{"formula": "Cd3HgSe3Te", "sg": "P3m1", "xc": "Stillinger-Weber (force field)", "elastic constant C44 [GPa]": 22.60, "Poisson's ratio (Hill average)": 0.287, "longitudinal speed of sound in a polycrystal [km/s]": 3.560, "transverse speed of sound in a polycrystal [km/s]": 1.945, "elastic Debye temperature [K]": 209.9}
{"formula": "Al5P3As2", "sg": "I-4m2", "xc": "GFN1-xTB (tight binding)", "elastic constant C44 [GPa]": 44.00, "Poisson's ratio (Hill average)": 0.289, "Vickers hardness (empirical estimate) [GPa]": 5.090, "longitudinal speed of sound in a polycrystal [km/s]": 6.244, "transverse speed of sound in a polycrystal [km/s]": 3.399, "elastic Debye temperature [K]": 406.0}
{"formula": "YScGaN3", "sg": "P3m1", "xc": "PET-OMat-S (machine-learned potential)", "elastic constant C44 [GPa]": 60.77}
{"formula": "2H-Si", "xc": "CHGNet 0.3.0 (machine-learned potential)", "elastic constant C44 [GPa]": 46.67, "Poisson's ratio (Hill average)": 0.266, "Vickers hardness (empirical estimate) [GPa]": 7.075, "longitudinal speed of sound in a polycrystal [km/s]": 8.000, "transverse speed of sound in a polycrystal [km/s]": 4.519, "elastic Debye temperature [K]": 548.3, "experiment": "Si (Fd-3m): longitudinal speed of sound 8490 m/s (typical value); Si (cubic, Fd-3m): transverse speed of sound 5.344 km/s (0 K); Si (diamond cubic, Fd-3m): Poisson's ratio 0.28 (300 K, (100) orientation); Si (diamond, Fd-3m): Knoop hardness 1150 kgf/mm² (300 K), Debye temperature 645 K (300 K)"}
{"formula": "ScYAlN3", "sg": "P3m1", "case": "cell parameters taken from ScInAlN3", "xc": "PET-MAD-S 1.6 (machine-learned potential)", "elastic constant C44 [GPa]": 165.1}
{"formula": "wurtzite AlP", "sg": "P63mc", "xc": "GFN1-xTB (tight binding)", "elastic constant C44 [GPa]": 30.81, "Poisson's ratio (Hill average)": 0.272, "Vickers hardness (empirical estimate) [GPa]": 5.593, "longitudinal speed of sound in a polycrystal [km/s]": 7.265, "transverse speed of sound in a polycrystal [km/s]": 4.069, "elastic Debye temperature [K]": 484.8, "experiment": "AlP (F-43m): microindentation hardness 5.5 GPa, Debye temperature 687 K (300 K)"}
{"formula": "PdIrSi", "sg": "P-62m", "xc": "PET-OMat-S (machine-learned potential)", "elastic constant C44 [GPa]": 89.33, "Poisson's ratio (Hill average)": 0.392, "longitudinal speed of sound in a polycrystal [km/s]": 4.702, "transverse speed of sound in a polycrystal [km/s]": 1.981, "elastic Debye temperature [K]": 273.8}
{"formula": "TaNb5N6", "sg": "P-6m2", "xc": "MACE-MPA-0 (machine-learned potential)", "elastic constant C44 [GPa]": 173.6}
{"formula": "NiCuAl", "sg": "F-43m", "xc": "DFT (PBE)", "elastic constant C44 [GPa]": 10.55}
{"formula": "CoCu2Al", "sg": "R-3m", "xc": "EAM (force field)", "elastic constant C44 [GPa]": 21.25, "Poisson's ratio (Hill average)": 0.351, "longitudinal speed of sound in a polycrystal [km/s]": 4.206, "transverse speed of sound in a polycrystal [km/s]": 2.014, "elastic Debye temperature [K]": 288.1}
{"formula": "LiAuB2C2", "sg": "P-3m1", "xc": "PET-OMat-S (machine-learned potential)", "elastic constant C44 [GPa]": 6.96}
{"formula": "Au", "sg": "Fm-3m", "xc": "DFT (PBEsol)", "elastic constant C44 [GPa]": 34.90, "Poisson's ratio (Hill average)": 0.435, "longitudinal speed of sound in a polycrystal [km/s]": 3.274, "transverse speed of sound in a polycrystal [km/s]": 1.108, "elastic Debye temperature [K]": 145.9, "experiment": "C44 42 GPa (cubic, single crystal, 296.5 K), Poisson's ratio 0.4 (298 K), longitudinal speed of sound 3.24 km/s (polycrystal, 295 K), transverse speed of sound 1.2 km/s (293 K, hard drawn), Debye temperature 170 K (3-layer polytype, calorimetric, Debye curve fitted where Cm = half of 3R)"}
{"formula": "Hg4S2SeTe", "sg": "P3m1", "xc": "MACE-MPA-0 (machine-learned potential)", "elastic constant C44 [GPa]": 11.79, "Poisson's ratio (Hill average)": 0.352, "longitudinal speed of sound in a polycrystal [km/s]": 2.823, "transverse speed of sound in a polycrystal [km/s]": 1.350, "elastic Debye temperature [K]": 144.5}
{"formula": "Hg2Zn2S3Se", "sg": "P3m1", "xc": "PET-OMAD-S (machine-learned potential)", "elastic constant C44 [GPa]": 19.54, "Poisson's ratio (Hill average)": 0.346, "longitudinal speed of sound in a polycrystal [km/s]": 3.731, "transverse speed of sound in a polycrystal [km/s]": 1.810, "elastic Debye temperature [K]": 213.2}
{"formula": "AgInSb2", "sg": "P-6m2", "xc": "MACE-MPA-0 (machine-learned potential)", "elastic constant C44 [GPa]": 12.95, "Poisson's ratio (Hill average)": 0.422, "longitudinal speed of sound in a polycrystal [km/s]": 2.971, "transverse speed of sound in a polycrystal [km/s]": 1.091, "elastic Debye temperature [K]": 122.6}
{"formula": "HgZnTe2", "sg": "P63mc", "xc": "PET-OMat-S (machine-learned potential)", "elastic constant C44 [GPa]": 14.68, "Poisson's ratio (Hill average)": 0.315, "longitudinal speed of sound in a polycrystal [km/s]": 2.996, "transverse speed of sound in a polycrystal [km/s]": 1.557, "elastic Debye temperature [K]": 161.5}